{"compound": "NiPt", "space_group": "Imm2", "lab value": "NiPt (P4/mmm): formation enthalpy = -19 kJ/mol (298 K, calorimetry)", "method": "GGA-PBEsol", "formation enthalpy [eV/atom]": -0.1}
{"compound": "MgLa6Al", "space_group": "P4/mmm", "method": "GGA-PBEsol", "formation enthalpy [eV/atom]": -0.1}
{"compound": "Ru2FeV", "space_group": "Fm-3m", "method": "PET-OMat-S (machine-learned potential)", "formation enthalpy [eV/atom]": -0.1}
{"compound": "Hg4ZnS2Te3", "space_group": "R3m", "method": "PET-OMat-S (machine-learned potential)", "formation enthalpy [eV/atom]": -0.2}
{"compound": "Li2TbFe9", "space_group": "R-3m", "method": "GGA-PBE", "formation enthalpy [eV/atom]": 0.1}
{"compound": "YGe2TaO6", "space_group": "Fm-3m", "method": "GGA-PBE", "remark": "doubtful: it includes the strain energy of another functional's geometry", "formation enthalpy [eV/atom]": -1.9}
{"compound": "MnFe2", "space_group": "C2/m", "method": "GGA-PBEsol", "remark": "doubtful", "formation enthalpy [eV/atom]": 0.0}
{"compound": "NiAg3Al3", "space_group": "Cm", "method": "PET-OMat-S (machine-learned potential)", "formation enthalpy [eV/atom]": -0.2}
{"compound": "SnSi4CGe4", "space_group": "R3m", "method": "GGA-PBEsol", "formation enthalpy [eV/atom]": 0.3}
{"compound": "MoMnNi2", "space_group": "P4/mmm", "method": "GGA-PBE", "remark": "not the ground state", "formation enthalpy [eV/atom]": 0.0}
{"compound": "BaAl2SnO6", "space_group": "P4/mmm", "method": "GGA-PBE", "formation enthalpy [eV/atom]": -2.2}
{"compound": "InAlSb2", "space_group": "F-43m", "method": "RPBE", "formation enthalpy [eV/atom]": -0.2}
{"compound": "Hg5Te3S2", "space_group": "I4/mmm", "method": "GGA-PBEsol", "formation enthalpy [eV/atom]": 0.0}
{"compound": "ScAlN2", "space_group": "P-3m1", "method": "GGA-PBEsol", "formation enthalpy [eV/atom]": -1.7}
{"compound": "Hg4TeSeS2", "space_group": "Cm", "method": "revPBE", "formation enthalpy [eV/atom]": -0.3}
{"compound": "CuRhAs", "space_group": "P-62m", "method": "GGA-PBEsol", "formation enthalpy [eV/atom]": -0.2}